Compound	Space group	Case	Functional	Volume [Å³/atom]	experiment
α-molybdenum diboride	-	-	PET-OMAD-S (machine-learned potential)	8.6	volume 8.27 Å³/atom (diffraction)
La-123 (La-123)	-	-	r²SCAN	13.8	-
monoclinic CdCuO₈W₂	P2, #3	-	PET-OMAD-S (machine-learned potential)	11.7	-
rhombohedral O₄Y₂Zn	R3m, #160	-	PET-OMat-S (machine-learned potential)	14.7	-
half-Heusler HfNiSn	F-43m	-1.5% uniaxial strain along [111]	PET-MAD-S 1.6 (machine-learned potential)	18.5	unstrained HfNiSn (F-43m): volume 18.76 Å³/atom (diffraction)
tetragonal LaO₆Ti₂Y	P4/mmm, #123	-	SevenNet-0 (machine-learned potential)	12.1	-
rhombohedral BiF₄Li	R3̄m, #166	-	GGA-PBE	14.3	BiF4Li (I41/a): volume 13.25 Å³/atom (diffraction)
alpha-quartz silica	-	+2% (0001) biaxial strain	PET-OMAD-S (machine-learned potential)	13.3	unstrained SiO2 (P3221): volume 12.54 Å³/atom (diffraction)
triclinic potassium orthostannate	P1̄, #2	-	GGA-PBE	21.0	volume 19.83 Å³/atom (diffraction)
rhombohedral ReSSe	R3m, #160	-	PBE+D3(BJ)	17.8	-
orthorhombic titanium monosilicide	Cmmm, #65	+2.4% (100) biaxial strain	PET-OMAD-S (machine-learned potential)	14.4	-
15R-ZnS	R3m	-	GGA-PBEsol	19.2	volume 19.85 Å³/atom (15-layer polytype, diffraction)